At the HSE06 hybrid DFT level, tetragonal Ag1 I2 Tl1 (I4/mcm) (under 2 GPa) shows a calculated smallest direct gap of 1.932 eV. According to TASK, BaVF6 (R-3m) has a net moment of 0.1 μB per atom. According to DFT (PBEsol), orthorhombic Cs1 F4 Li1 Rb2 (Imm2) (remark: without LO-TO splitting) has a top optical phonon of 371 cm⁻¹. According to HSE06 hybrid DFT, orthorhombic Au1 Lu1 S1 Sr1 Te2 (Cmcm) has a calculated band gap of 1.5 eV. At the Stillinger-Weber (force field) level, orthorhombic Hg1 Se3 Te1 Zn3 (Pmm2) shows a volume of 25 Å³ per atom. According to PET-OMat-S (machine-learned potential), RbVI6 (C2/m) (remark: without LO-TO splitting) has a top optical phonon of 137 cm⁻¹. At the PET-OMat-S (machine-learned potential) level, C40 CrSi2 shows a volume of 12 Å³ per atom. Experimentally, CrSi2 (P6222) has a volume of 12.02 Å³/atom (diffraction). According to SevenNet-l3i5 (machine-learned potential), tetragonal Br5 Cs2 I1 Zr1 (I4mm) has an elastic constant C44 of 4.81 GPa, a Poisson's ratio (Hill average) of 0.304, a longitudinal speed of sound in a polycrystal of 1.883 km/s, a transverse speed of sound in a polycrystal of 1.000 km/s and an elastic Debye temperature of 96.55 K. According to rVV10, CaClI (C2/m) (+3% uniaxial strain along [001], other dimensions held) has a lowest optical phonon at the zone centre (negative if imaginary) of 40.83 cm⁻¹. According to MACE-MPA-0 (machine-learned potential), ReMn2Ga (Fm-3m) has a volume of 13 Å³ per atom. At the PET-OMat-S (machine-learned potential) level, Y2NiAg (Amm2) (remark: without LO-TO splitting) shows a top optical phonon of 183 cm⁻¹. According to r2SCAN meta-GGA, tetragonal As1 Au2 Cu1 Te4 (I-42m) has a volume of 29 Å³ per atom. According to PET-OMat-S (machine-learned potential), orthorhombic Mo1 P2 (Cmc2_1) has a volume of 15 Å³ per atom. At the PET-OMAD-S+D3(BJ) (machine-learned potential) level, rhombohedral Se2 Te3 Zn5 (R3m) shows a lowest optical phonon at the zone centre (negative if imaginary) of 30.02 cm⁻¹, a mean lattice thermal conductivity at 300 K of 9.963 W/(m K), a lattice thermal conductivity across the c axis at 300 K of 10.69 W/(m K), a lattice thermal conductivity along the c axis at 300 K of 8.509 W/(m K) and a mean lattice thermal conductivity at 300 K with a single isotope of each element of 10.32 W/(m K). At the evGW0@PBEsol level, rhombohedral Cu1 N1 O3 (R-3c) shows a calculated smallest direct gap of 1.887 eV. According to WC, Co6SiGe2 (P-62m) has a density of states within about 0.2 eV of the Fermi level of 1.346 states/eV per atom, a spin polarisation near the Fermi level of -58.68 % and a largest spin moment on one atom of 0.920 μB.